Relaxed structures from a DFT study of B on Si's site in HfSiO4 (I41/amd)

They can include metastable forms and reference structures, such as a clean host or a free molecule. Learned potentials proposed many of the starting structures, and made any amorphous part.

A periodic cell (BHf16O64Si15, charge -1), relaxed in DD-RSH-CAM with forces of up to 0.20 eV/Å left:
96
Lattice="6.5812 -6.5812 5.9708 6.5812 6.5812 5.9708 -6.5812 -6.5812 5.9708" pbc="T T T"
O -1.208 -1.658 2.665
O 1.209 -1.657 2.665
Si 0 -1.651 3.735
Hf 3.211 1.645 3.689
O 3.288 -2.852 4.148
O 3.28 -0.445 4.146
O 0.001 -2.858 4.808
O 0 -0.457 4.813
Hf 0 -4.937 5.224
Si 3.289 -1.647 5.225
O -4.478 -4.936 5.637
O -2.079 -4.937 5.643
O 2.08 -4.937 5.642
O 4.479 -4.936 5.636
O 2.074 1.645 5.601
O 4.483 1.645 5.632
O 4.492 -1.657 6.304
O 2.085 -1.649 6.302
Si -3.285 -4.936 6.715
Si 3.286 -4.936 6.715
Hf 0 -1.624 6.728
Si 3.276 1.645 6.693
Hf 6.583 -1.723 6.76
Hf 6.583 5.016 6.759
O 0.001 -6.146 7.143
O 0.001 -3.728 7.142
O 6.581 0.429 7.135
O 6.581 2.859 7.135
O 6.581 -6.075 7.229
O 6.582 -3.802 7.238
O -3.278 -6.146 7.785
O 3.28 -6.145 7.785
O -3.278 -3.727 7.785
O 3.279 -3.728 7.785
O 3.273 0.439 7.774
O 3.273 2.85 7.774
Hf -3.288 -8.23 8.209
Hf 3.289 -8.23 8.212
Si 0 -4.937 8.221
B 6.583 -4.929 8.209
Hf 3.287 -1.643 8.211
Si 6.582 1.645 8.199
O -1.206 -8.246 8.647
O 1.206 -8.246 8.646
O -1.205 -1.629 8.646
O 1.206 -1.629 8.645
O 5.372 -1.634 8.636
O 7.791 -1.634 8.636
O 5.444 -4.934 9.188
O 7.718 -4.935 9.187
O -1.214 -4.936 9.286
O 1.215 -4.936 9.285
O 5.372 1.645 9.277
O 7.79 1.645 9.278
Si 0 -8.243 9.726
Hf 3.371 -4.936 9.663
Si 0.001 -1.632 9.726
Si 6.581 -1.64 9.705
Hf 3.269 1.645 9.693
Hf 9.893 1.645 9.69
O 3.295 -9.434 10.119
O 3.302 -7.026 10.116
O 3.302 -2.846 10.117
O 9.861 -2.846 10.117
O 3.294 -0.439 10.118
O 9.87 -0.44 10.119
O 0 -9.444 10.82
O 0 -7.035 10.788
O 0 -2.839 10.787
O 6.582 -2.833 10.784
O 0 -0.429 10.817
O 6.581 -0.435 10.778
Hf 6.58 -4.936 11.05
Si 3.293 -8.228 11.195
Hf 0.002 -4.936 11.196
Si 3.292 -1.644 11.195
Si 9.871 -1.644 11.196
Hf 0.001 -11.519 11.342
O 2.099 -4.937 11.604
O 4.508 -4.936 11.573
O 2.09 -8.238 12.273
O 4.498 -8.231 12.272
O 2.09 -1.634 12.274
O 4.497 -1.642 12.272
O 8.666 -1.642 12.273
O 11.073 -1.635 12.275
Si 3.306 -4.937 12.665
Hf 6.581 -1.668 12.7
O 6.582 -6.146 13.106
O 6.582 -3.728 13.106
O 3.309 -6.142 13.745
O 3.309 -3.73 13.745
Hf 3.294 -8.223 14.179
Si 6.581 -4.937 14.181
O 5.373 -4.936 15.257
O 7.79 -4.936 15.257

A periodic cell (BHf16O64Si15, charge +3), relaxed in DD-RSH-CAM with forces of up to 0.29 eV/Å left:
96
Lattice="6.5812 -6.5812 5.9708 6.5812 6.5812 5.9708 -6.5812 -6.5812 5.9708" pbc="T T T"
O -1.205 -1.611 2.667
O 1.191 -1.611 2.667
Hf 3.457 1.651 3.741
Si -0.007 -1.614 3.755
O 3.288 -2.837 4.139
O 3.29 -0.418 4.16
O -0.007 -2.827 4.819
O -0.008 -0.387 4.818
Hf -0.007 -4.95 5.224
Si 3.289 -1.638 5.226
O -4.512 -4.929 5.628
O 4.5 -4.929 5.629
O 2.086 1.646 5.571
O -2.103 -4.936 5.677
O 2.09 -4.936 5.677
O 4.503 1.649 5.654
O 2.081 -1.648 6.301
O 4.496 -1.645 6.306
Si -3.33 -4.933 6.729
Si 3.316 -4.933 6.728
Hf -0.007 -1.674 6.69
Hf 6.574 -1.617 6.738
Si 3.269 1.651 6.706
Hf 6.574 4.881 6.802
O 6.576 -6.091 6.995
O -0.006 -6.144 7.128
O 6.575 -3.774 7.066
O -0.006 -3.734 7.132
O 6.575 0.436 7.163
O 6.575 2.841 7.178
B 6.57 -4.955 7.659
O -3.363 -6.116 7.842
O 3.349 -6.116 7.842
O -3.362 -3.751 7.843
O 3.348 -3.751 7.843
O 3.257 0.448 7.779
O 3.275 2.859 7.773
Hf -3.284 -8.226 8.219
Hf 3.27 -8.226 8.219
Si -0.006 -4.942 8.183
Hf 3.308 -1.634 8.207
Si 6.574 1.63 8.25
O -1.209 -8.181 8.622
O 1.195 -8.181 8.623
O -1.225 -1.719 8.623
O 1.211 -1.719 8.624
O 5.376 -1.685 8.633
O 7.772 -1.685 8.633
O 5.907 -4.973 9.111
O 7.22 -4.972 9.124
O -1.18 -4.929 9.293
O 1.168 -4.928 9.293
O 5.37 1.635 9.315
O 7.779 1.635 9.315
Si -0.007 -1.827 9.627
Si -0.007 -8.164 9.694
Hf 3.112 -4.931 9.712
Si 6.574 -1.689 9.717
Hf 3.304 1.651 9.711
Hf 9.846 1.651 9.712
O 3.28 -9.418 10.11
O 3.278 -7 10.131
O 3.279 -2.866 10.136
O 9.871 -2.866 10.135
O 3.276 -0.445 10.106
O 9.873 -0.445 10.106
O -0.007 -0.454 10.65
O -0.007 -9.371 10.766
O -0.007 -6.983 10.791
O -0.007 -2.882 10.813
O 6.573 -2.92 10.78
O 6.574 -0.484 10.796
Hf -0.006 -11.369 11.12
Si 3.279 -8.219 11.197
Si 3.271 -1.641 11.195
Si 9.878 -1.641 11.195
Hf -0.007 -4.961 11.264
Hf 6.574 -4.936 11.43
O 4.482 -4.935 11.543
O 2.065 -4.932 11.625
O 2.03 -1.602 12.239
O 11.118 -1.602 12.239
O 2.072 -8.226 12.277
O 4.486 -8.229 12.272
O 4.467 -1.638 12.283
O 8.682 -1.638 12.283
Si 3.299 -4.93 12.678
Hf 6.574 -1.628 12.694
O 6.575 -6.149 13.164
O 6.575 -3.744 13.157
O 3.292 -3.722 13.745
O 3.31 -6.133 13.75
Hf 3.26 -8.216 14.178
Si 6.575 -4.944 14.236
O 5.368 -4.932 15.284
O 7.782 -4.932 15.284
